When HfIn3N4 (space group Pm-3m) (+1.6% biaxial strain in the (110) plane) is calculated with GGA-PBEsol, the atomic volume is 13 A^3/atom.
We ran r²SCAN on TiNbNi$_8$Ga$_2$ (space group P$\bar{1}$, triclinic) and found that its atomic volume is 12 A^3/atom.
When zincblende SiGe (+1.5% uniaxial strain along [110]) is calculated with GFN1-xTB (tight binding), the atomic volume is 23 A^3/atom.
We ran DFT-LDA on MgBiO$_3$ (space group R$\bar{3}$, rhombohedral) (-2% biaxial strain in the (10-10) plane) and found that its atomic volume is 13 A^3/atom.
We ran GGA-PBEsol on Ge$_5$Si$_3$ (space group Pm, monoclinic) (+3.6% biaxial strain in the (001) plane) and found that its atomic volume is 23 A^3/atom.
When Cu$_3$Co (space group Pmmm, orthorhombic) is calculated with SevenNet-0 (machine-learned potential), the atomic volume is 12 A^3/atom.
We ran HISS on VSn (space group I4/mmm, tetragonal) and found that its atomic volume is 18 A^3/atom.
We ran OFR2 on TiGeN$_2$O (space group Cc, monoclinic) and found that its atomic volume is 15 A^3/atom.
We ran SevenNet-l3i5 (machine-learned potential) on Ti$_6$WMoC$_4$ (space group R3m, rhombohedral) and found that its atomic volume is 13 A^3/atom.
When Mg$_6$Hf$_2$ZrIn$_3$ (space group C2/m, monoclinic) (at 6 GPa) is calculated with r²SCAN, the atomic volume is 20 A^3/atom.
When β-lithium aluminate is calculated with MACE-MPA-0 (machine-learned potential), the atomic volume is 11 A^3/atom. Measurements on LiAlO2 (P41212) find a volume of 10.43 Å³/atom (345 K, diffraction).
When Al$_5$N$_2$P$_3$ (space group R3m, rhombohedral) (-0.8% uniaxial strain along [11-20]) is calculated with r²SCAN, the atomic volume is 16 A^3/atom.
We ran HSE on ScZrSi2As2 (space group P4mm) and found that its atomic volume is 18 A^3/atom.
When YAgSe$_2$ (space group C2/m, monoclinic) (-1% biaxial strain in the (010) plane) is calculated with SevenNet-l3i5 (machine-learned potential), the atomic volume is 26 A^3/atom.
We ran r2SCAN+rVV10 on TlCdInI$_3$Br$_3$ (space group P1, triclinic) and found that its atomic volume is 37 A^3/atom.
We ran MACE-MPA-0 (machine-learned potential) on CuAg$_3$Ge$_2$S$_4$Te$_2$ (space group P1, triclinic) and found that its atomic volume is 25 A^3/atom.
We ran PET-MAD-S 1.6 (machine-learned potential) on SnGe$_3$ (space group R3m, rhombohedral) and found that its atomic volume is 26 A^3/atom.
We ran r2SCAN+D3(BJ) on Na$_2$H$_6$PtO$_6$ (space group P$\bar{3}$, trigonal) and found that its atomic volume is 9 A^3/atom. Experiment gives Na2H6PtO6 (P-3) a volume of 9.33 Å³/atom (diffraction).
We ran GGA-PBEsol on VIr$_3$Al$_2$ (space group P4/mmm, tetragonal) and found that its atomic volume is 13 A^3/atom.
We ran r²SCAN on Zr2Ti3Ir (space group R-3m) and found that its atomic volume is 18 A^3/atom.
We ran WC on AgSbS (space group C2/m, monoclinic) (at 6 GPa) and found that its atomic volume is 20 A^3/atom.
We ran PET-OMat-S (machine-learned potential) on CrAu$_4$ (space group I4/m, tetragonal) (remark: not the ground state) and found that its atomic volume is 17 A^3/atom.
We ran optB88-vdW on NiPd$_2$Zn (space group Fm$\bar{3}$m, cubic) and found that its atomic volume is 14 A^3/atom.
We ran vdW-DF-C09 on potassium calcium iodide (KCaI$_3$) (space group Cmcm, orthorhombic) and found that its atomic volume is 38 A^3/atom.